Computed values

Compound; Symmetry; Theory; Result; measured
Sr₂PtCmO₆; No. 14; r2SCAN; "worst-axis ρ_0λ 54.2 ×10⁻¹⁶ Ω m²; spin polarization of the current 100 %"; -
Hf₆RhIr₅; No. 12; r2SCAN; "interband contribution to ε_2 at 3 eV 15; interband contribution to ε_2 at 5 eV 15"; -
TiHSeCl; No. 160; r²SCAN+rVV10; "electron occupation of the 3p subshell per chlorine atom 5.3; mean energy of the filled chlorine 3p states measured from the valence band edge -4.48 eV"; -
Na₃Ag₃HgF₈; No. 166; r2SCAN; "calculated minimum direct energy gap 1.65 eV; calculated band gap with SOC 1.57 eV"; -
FeB-type thorium monosilicide; -; r2SCAN; V/N 24.4 Å^3/atom; volume = 24.08 Å³/atom (diffraction)
Pt₂NiIn; No. 139; r2SCAN; "R(450 nm) 59 %; R(550 nm) 59 %; R(633 nm) 58 %; R(650 nm) 58 %"; -
Cs4LaCe3Se8; R-3m; r²SCAN+rVV10; "electron occupation of the 4f subshell per cerium atom 1.2; mean energy of the filled cerium 4f states measured from the valence band edge -0.24 eV; electron occupation of the 4p subshell per selenium atom 4.8; mean energy of the filled selenium 4p states measured from the valence band edge -2.55 eV"; -
C9H11AlN2; C2/m; r²SCAN+rVV10; electron effective mass m* 9.50 m₀; -
KCo₂CrCl₈; No. 148; r²SCAN+U+rVV10; "Curie point T_c 48 K; magnetic transition temperature (MFA) 84 K; Weiss temperature θ_W -77 K; bandwidth of spin-wave excitations 21 meV; spin wave stiffness D 80 meV Å²; exchange constant A 0.34 pJ/m"; -
V6SnGe; Pm-3; r2SCAN; magnetization M 0.11 μB/atom; -
benavidesite (Pb₄MnSb₆S₁₄); -; r2SCAN; "mean atoms-in-molecules (AIM) charge on Pb 1.13 e; mean atoms-in-molecules (AIM) charge on Mn 1.28 e; mean atoms-in-molecules (AIM) charge on Sb 1.24 e; mean atoms-in-molecules (AIM) charge on S -0.94 e"; -
KAg₃Po₂; No. 12; r²SCAN+rVV10; Fermi-level density of states 0.014 per eV per atom; -